Li₃Sc(BO₃)₂ [C2, monoclinic] | DFT-PBEsol | calculated band gap: 4.93 eV
Th₇Ru₃ [P6₃mc, hexagonal] | DFT (r2SCAN) | formation energy: -0.42 eV/atom; vs expt.: formation enthalpy -505.4 kJ/mol (hexagonal, 298 K)
KLiTe [P4/nmm, tetragonal] | hybrid DFT (HSE06) | calculated least direct gap: 3.28 eV
PdBe₄Zn [F4̄3m, cubic] | DFT-PBEsol | phonon-limited resistivity at 300 K along the best direction: 11.82 μΩ cm | ratio of the highest to the lowest resistivity by direction: 1.00 | phonon-limited resistivity at 77 K by Ziman's formula: 1.05 μΩ cm | rise of the phonon-limited resistivity with temperature at 300 K: 0.459 % per K | Drude lifetime of the electrons at 300 K: 22.0 fs | plasma energy in PBEsol: 4.34 eV
Tl₄SiO₄ [I4̄, tetragonal] | DFT (r2SCAN) | net magnetic moment: 0.00 μB/atom
BaBi2Nb2O9 [I4/mmm] | hybrid DFT (HSE06) | calculated band gap: 2.84 eV; vs expt.: band gap 3.2 eV (powder, UV-visible absorption)
CaBe(CO3)2 [C2] | r2SCAN+rVV10 | density: 2.78 g/cm³ | energy above competing phases: 39 meV/atom | cohesive energy: 6.11 eV/atom
Y₃BN₃F₃ [P6₃/m, hexagonal], temperature: 300 | Boltzmann equation in PET-MAD, on a structure that the potential relaxed and DFT didn't | share of the lattice thermal conductivity that is tunnelling between modes at 300 K by the Boltzmann equation in a learned potential: 7 % | share of the heat-carrying phonons' scattering that is by four-phonon collisions at 300 K by the Boltzmann equation in a learned potential: 5 % | free path beyond which half of the heat is carried at 300 K by the Boltzmann equation in a learned potential: 27.7 nm
KNaZrTe₃ [P2₁, monoclinic] | r2SCAN+rVV10 | net magnetic moment: 0.00 μB/atom
LaRu₂Ga₂B [P4/mmm, tetragonal] | DFT-PBEsol | logarithmic mean energy of the phonons that couple: 18.4 meV | product of λ and the phonons' mean square energy: 85 meV²
BeO [P42/mnm] | DFT (r2SCAN) | volume: 7.1 Å³/atom; vs expt.: volume 6.97 Å³/atom (diffraction)
BiRhTe [P2₁3, cubic] | rev-vdW-DF2 | formation energy: -0.35 eV/atom